orthorhombic MnMgO3 in #63 by PBEsol+SOC (remark: not the ground state) → maximum site-projected spin moment 2.514 μB, max. abs. orbital moment on a single atom 0.034 μB [experiment: MnMgO3 (R-3): ordered moment = 2.527 μB (for Mn, 3 K, powder neutron diffraction)]
triclinic CrAs2S4 in #2 by BEEF-vdW → maximum site-projected spin moment 3.202 μB
trigonal NiBaO2 in #152, spins parallel by PBEsol → maximum site-projected spin moment 1.410 μB
trigonal MnRaSO6 in #149, at 6 GPa by HSE06 → maximum site-projected spin moment 2.900 μB
AgMnO2 in P-1 by TASK → maximum site-projected spin moment 3.809 μB
cubic NiErSb in #216, on the lattice of ErNiBi by PBEsol+U+SOC → maximum site-projected spin moment 2.846 μB, max. abs. orbital moment on a single atom 3.420 μB
rhombohedral SnZrNi2O6 in #146, spins alternating (0001) planes by PBEsol → maximum site-projected spin moment 1.429 μB, total energy relative to the FM-initialised calculation -69.93 meV per Ni atom
cubic ScFeLa2Se6 in #225, on the lattice of La2FeAlSe6 by r2SCAN (remark: doubtful) → maximum site-projected spin moment 0.968 μB
Ba2IrScO6 in I4/mmm by HSE06 → maximum site-projected spin moment 1.215 μB
Fe2CuPdTe8 in C2/m by HSE06 (remark: doubtful: the run may have ended in a false, metastable or unconverged electronic or spin state) → maximum site-projected spin moment 0.116 μB
monoclinic CrScNa2O4 in #10 by SCAN+rVV10 → maximum site-projected spin moment 2.824 μB
La2NiPtO6 in P21/c, spins ferromagnetic by r2SCAN → maximum site-projected spin moment 1.599 μB
tetragonal BeMnSe2 in #122, on the lattice of MgBeSe2 by HSE06 → maximum site-projected spin moment 4.510 μB
Pb4MnSe2Te3 in I4mm by PBEsol (remark: not the ground state) → maximum site-projected spin moment 4.376 μB
trigonal CrNa3Cl6 in #163 by PBEsol → maximum site-projected spin moment 2.624 μB
CuAs2O6 in P-1 by r2SCAN → maximum site-projected spin moment 0.638 μB
cubic UNaK2Cl6 in #225 by HSE06 → maximum site-projected spin moment 2.667 μB
Cs2RbMnO4 in Imm2, spins up-up-down by PBEsol → maximum site-projected spin moment 1.577 μB, ΔE vs. the calculation with initially parallel spins 0.393 meV per Mn atom
monoclinic OsS2Br12 in #12, at 0.5 GPa by HSE06 → maximum site-projected spin moment 1.387 μB
gamma-nickel orthosilicate, -1.5% uniaxial strain along [111] by MVS → maximum site-projected spin moment 1.673 μB [experiment: unstrained Ni2SiO4 (Pnma): ordered moment = 2.03 μB (for Ni, 2 K, neutron powder diffraction)]
monoclinic SnCr2Ag2S6 in #15 by HSE06 → maximum site-projected spin moment 3.033 μB
tetragonal MnNaAsO4 in #82, spins up-up-down by r2SCAN → maximum site-projected spin moment 4.452 μB, ΔE vs. the calculation with initially parallel spins -2.001 meV per Mn atom
trigonal CoCa2I6 in #162, at 1 GPa by rev-vdW-DF2 → maximum site-projected spin moment 2.337 μB
tetragonal HfVS4 in #82, spins alternating (001) planes by MS-B86bl → maximum site-projected spin moment 0.972 μB
orthorhombic InMoO4 in #65 by LDA → maximum site-projected spin moment 0.789 μB
orthorhombic vanadium oxydifluoride in #44, spins 90° spiral by HSE06+D3(BJ) → maximum site-projected spin moment 1.098 μB, relative energy (FM start = 0) -0.206 meV per V atom
NiOF3 in C2/m by LDA → maximum site-projected spin moment 1.574 μB
cubic MnNaKH6 in #216 by TASK → maximum site-projected spin moment 3.379 μB
monoclinic H4MnO2Cl2 in #12, -3% uniaxial strain along [001] by mBJ (remark: not the ground state) → maximum site-projected spin moment 4.527 μB
monoclinic CrCsAs2S7 in #5 by LDA+U (remark: not the ground state) → maximum site-projected spin moment 3.120 μB
triclinic CoZnMg2F8 in #2 by PBEsol → maximum site-projected spin moment 2.552 μB
monoclinic CoFeC in #10, spins 90° spiral by PBEsol → maximum site-projected spin moment 1.207 μB, energy referenced to the calculation started from parallel spins 28.48 meV per Fe atom, electronic density of states near the Fermi level (within about 0.4 eV) 1.065 states/eV per atom